DFT results

According to WC, Ag₂PdF₆ (P-31m) (remark: doubtful: it includes the strain energy of another functional's geometry) has a ΔEf of -1.2 eV/atom.

At the mBEEF level, In₂ScRbCl₆ (R3) (remark: doubtful: it includes the strain energy of another functional's geometry) shows a ΔEf of -1.8 eV/atom.

According to optPBE-vdW, Cu₃SbS₄ (P-43m) has a ΔEf of -0.3 eV/atom. Measurements on Cu3SbS4 (I-42m) find a formation enthalpy of -248 kJ/mol (powder, 298 K, EMF).

At the LDA level, Al₂GaCuIr₂Ti₃ (Amm2) (remark: doubtful: it includes the strain energy of another functional's geometry) shows a ΔEf of -0.7 eV/atom.

At the PBEsol level, Li₃SbSe₄ (P-43m) shows a ΔEf of -0.7 eV/atom.

At the vdW-DF3-opt1 level, Sr₂RbCsP₂ (P4mm) shows a ΔEf of -0.8 eV/atom.

According to LDA, Pt₂Mn₃ (P4/mmm) (remark: not the ground state; doubtful: it includes the strain energy of another functional's geometry) has a ΔEf of 0.0 eV/atom.

According to SevenNet-l3i5 (machine-learned potential), Cu₄AuZr (P6/mmm) has a ΔEf of -0.1 eV/atom.

At the SevenNet-l3i5 (machine-learned potential) level, Ta₂Y₃La₂O₁₂ (C2/m) shows a ΔEf of -3.3 eV/atom.

At the mBEEF level, Pd₂CsH (Fd-3m) shows a ΔEf of -0.1 eV/atom.

According to SCAN, In2GaAlN4 (R3m) (remark: doubtful: it includes the strain energy of another functional's geometry) has a ΔEf of -0.5 eV/atom.

At the PET-MAD-S 1.6 (machine-learned potential) level, SnNaS₂ (R-3m) shows a ΔEf of -0.8 eV/atom.

According to SevenNet-0 (machine-learned potential), Cd4Hg2Se2TeS3 (C2) has a ΔEf of -0.4 eV/atom.

At the MS-PBEl level, SrAg2Au2 (I4/mmm) (remark: doubtful: it includes the strain energy of another functional's geometry) shows a ΔEf of -0.4 eV/atom.

According to PET-MAD-S 1.6 (machine-learned potential), Hg₄BeS₃Te₂ (R3m) has a ΔEf of -0.2 eV/atom.

According to HSE06, PtCu₄Hf (F-43m) has a ΔEf of -0.4 eV/atom.

According to HSE06, Cd₄SnSe₂Te₃ (R3m) (remark: doubtful: it includes the strain energy of another functional's geometry) has a ΔEf of -0.4 eV/atom.

At the PBEsol level, SrYAl2 (Amm2) shows a ΔEf of -0.2 eV/atom.

At the HSE06 level, Ti2Zr3WC3 (P3m1) shows a ΔEf of -0.6 eV/atom.

At the LDA level, Al5NPAs3 (Cm) shows a ΔEf of -0.6 eV/atom.

At the LDA level, KLaSnF6 (P3) (remark: doubtful: it includes the strain energy of another functional's geometry) shows a ΔEf of -3.4 eV/atom.

At the LDA level, MgHfIrIn (F-43m) shows a ΔEf of -0.5 eV/atom.

At the PBEsol level, ZrTaSn2S8 (C2/m) shows a ΔEf of -0.8 eV/atom.

According to r2SCAN, Zr4CoCu (Cmmm) has a ΔEf of -0.1 eV/atom.